First-principles data

bismuth oxybromide, sheet
functional: PBE0@PBE
ionization energy: 8.3 eV

trigonal TaNb2CN2 (P3m1), neutral vacant Ta site, 24-atom host supercell, chemical potentials taken from the elemental phases
functional: PET-OMAD-S (machine-learned potential)
energy of formation: 4.6 eV

monoclinic Si3GeC2 (Cc), (010) face, 10.1 Å thick film
functional: GGA-PBE
remark: doubtful: it includes the strain energy of another functional's geometry
surface energy σ: 1.3 J m-2

ZnIn2S4, sheet
functional: GGA-PBEsol
remark: doubtful
vacuum work function: 6.6 eV

monoclinic Hf2Zr2Se5Te3 (Pm)
functional: PBE+D3(BJ)
V/N: 26 Å³ per atom

orthorhombic tantalum pentoxide (Pmmn)
functional: GGA-PBE
V/N: 14 Å³ per atom
experiment: Ta2O5 (Pmmm): volume 12.73 Å³/atom (diffraction)

monoclinic MgZn4O5 (Cm), neutral vacant O site (site 2 of 5), cell size N_atoms = 30
functional: GGA-PBE
calculated maximum bandgap in the neighbourhood of the Fermi energy: 1.739 eV
calculated ε(lowest unoccupied) − ε(highest occupied): 1.739 eV
experiment: Zn0.8Mg0.2O (alloy, wurtzite, P63mc): optical gap 3.75 eV (film, 300 K, nominal composition, Mg fraction 0.1725 by EDX, Tauc plot of absorption)

monoclinic ScGaO3 (C2/m)
functional: GGA-PBE
remark: doubtful
hole effective mass (harmonic mean over directions): 1.465 m₀

orthorhombic Ge2SSe (Pmn2_1), Sn atom occupying a Ge lattice site (next to 3 S), 1 in every 16 substituted
functional: rev-vdW-DF2
ΔE_sub: -0.4 eV

In3AsSb2 (I-4m2), (100) surface, 9.0 Å film
functional: r²SCAN
surface energy σ: 0.5 J m-2

orthorhombic MgCdZn2O4 (Amm2), (010) face, 11.8 Å thick film
functional: GGA-PBEsol
surface energy σ: 2.4 J m-2

MgMn (Pm-3m)
functional: r²SCAN
lattice parameter along the a axis: 3.282 Å